Calculated properties

Compound; Space group; Case; Method; Remark; Result; measured
K₂S₇Sb₄; C2/c; -; r2SCAN+D4; -; "calculated largest energy gap near the Fermi level 1.764 eV; calculated E_LUMO − E_HOMO 1.764 eV"; -
MoSSe₇W₃; P3m1; -; HSE06@PBE; -; "calculated largest energy gap near the Fermi level 1.196 eV; calculated E_LUMO − E_HOMO 1.196 eV"; -
half-Heusler AsCoTi; F-43m; -; WC; -; "calculated largest energy gap near the Fermi level 1.354 eV; calculated E_LUMO − E_HOMO 1.354 eV"; -
dolomite-type MgCdC2O6; R-3; Al substituting for C, 1 in 8; HSE06@PBE; -; "calculated largest energy gap near the Fermi level 3.983 eV; calculated E_LUMO − E_HOMO 0.791 eV; M_tot per cell 1 μ_B; maximum local spin moment 0.144 μ_B"; -
CdTe₃Zn₂; P3m1; neutral fluorine at an interstitial site, simulation box of 24 atoms; HSE06; -; "calculated largest energy gap near the Fermi level 1.732 eV; calculated E_LUMO − E_HOMO 0.000 eV"; -
MgSSeZn; P3m1; -; HSEsol; -; "calculated largest energy gap near the Fermi level 2.770 eV; calculated E_LUMO − E_HOMO 2.770 eV"; -
Al₂GaLi₃O₆; C2/m; neutral gallium-on-aluminum antisite defect, simulation box of 48 atoms; PBE; -; "calculated largest energy gap near the Fermi level 5.178 eV; calculated E_LUMO − E_HOMO 5.178 eV"; -
Bi2S3; -; Sb substituting for S (3-fold site) in a sheet, 1 in 18; HSE06@PBE; -; "calculated largest energy gap near the Fermi level 1.093 eV; calculated E_LUMO − E_HOMO 1.093 eV; M_tot per cell 1 μ_B; maximum local spin moment 0.244 μ_B"; -
CdMgSSe; Pmm2; phosphorus-for-selenium substitution, 1/8 substitution; PBEsol; -; "calculated largest energy gap near the Fermi level 1.093 eV; calculated E_LUMO − E_HOMO 0.072 eV"; -
GePtZr; F-43m; tantalum-for-zirconium substitution, 1/8 substitution; r2SCAN+rVV10; -; "calculated largest energy gap near the Fermi level 1.447 eV; calculated E_LUMO − E_HOMO 0.000 eV"; -
Cs₂I₆Zr; Fm-3m; antimony-for-zirconium substitution, 1/4 substitution; PBEsol0; -; "calculated largest energy gap near the Fermi level 1.801 eV; M_tot per cell 1 μ_B; maximum local spin moment 0.125 μ_B"; -
GeN₂Zn; R-3m; neutral germanium-on-zinc antisite defect, simulation box of 28 atoms; mBJ; -; "calculated largest energy gap near the Fermi level 1.092 eV; calculated E_LUMO − E_HOMO 1.092 eV"; undoped GeN2Zn (Pna21): band gap = 3.42 eV (powder)
ilmenite-type LiTaO3; R-3; -; TPSS; -; "calculated largest energy gap near the Fermi level 4.510 eV; calculated E_LUMO − E_HOMO 4.510 eV"; LiTaO3 (R3c): band gap = 4.7 eV
Mg₃O₅Zn₂; C2/m; -; HSE06; -; "calculated largest energy gap near the Fermi level 4.631 eV; calculated E_LUMO − E_HOMO 4.631 eV"; -
BiSbSnTe₄; -; arsenic-for-tellurium substitution (next to 3 Bi and 3 Sn) in a sheet, 1/16 substitution; PW91; -; "calculated largest energy gap near the Fermi level 0.617 eV; calculated E_LUMO − E_HOMO 0.000 eV"; -
HfO2; P42/nmc; -; HSE06@PBE; -; "calculated largest energy gap near the Fermi level 6.542 eV; calculated E_LUMO − E_HOMO 6.542 eV"; HfO2 (phase not stated): band gap = 6.07 eV
hexagonal La2O3; P-3m1; N substituting for O (6-fold site), 1 in 18; PBE0@PBE; doubtful; calculated largest energy gap near the Fermi level 2.656 eV; undoped La2O3 (P-3m1): band gap = 5.5 eV (optical edge)
Ga₂SeTe; P-6m2; -; SCAN; -; "calculated largest energy gap near the Fermi level 0.368 eV; calculated E_LUMO − E_HOMO 0.368 eV"; GaTe0.5Se0.5 (alloy, monoclinic, C2/m): band gap = 1.8 eV (nanostructure, photoluminescence)
O₄SeV; P2₁/c; -; r2SCAN+D3(BJ); -; "calculated largest energy gap near the Fermi level 1.275 eV; calculated E_LUMO − E_HOMO 1.275 eV"; -
BaSrTiSnO6; Pmm2; neutral H interstitial, 30-atom cell; HSE06; -; "calculated largest energy gap near the Fermi level 3.507 eV; calculated E_LUMO − E_HOMO 0.862 eV; M_tot per cell 1 μ_B; maximum local spin moment 0.491 μ_B"; -
Ag₂Cl₄LiNa; Pmm2; -; HSE06; -; "calculated largest energy gap near the Fermi level 3.566 eV; calculated E_LUMO − E_HOMO 3.566 eV"; -
AlGaMgO₄; Imma; neutral aluminum-on-magnesium antisite defect, simulation box of 28 atoms; PBEsol; -; "calculated largest energy gap near the Fermi level 3.674 eV; calculated E_LUMO − E_HOMO 0.000 eV"; -
In2Ga2AlN5; R3m; neutral Ga vacancy (site 2 of 2), 40-atom cell; LDA; -; "calculated largest energy gap near the Fermi level 0.979 eV; calculated E_LUMO − E_HOMO 0.000 eV"; -
2H-AgCoO₂; -; -; PBEsol; -; "calculated largest energy gap near the Fermi level 0.275 eV; calculated E_LUMO − E_HOMO 0.275 eV"; -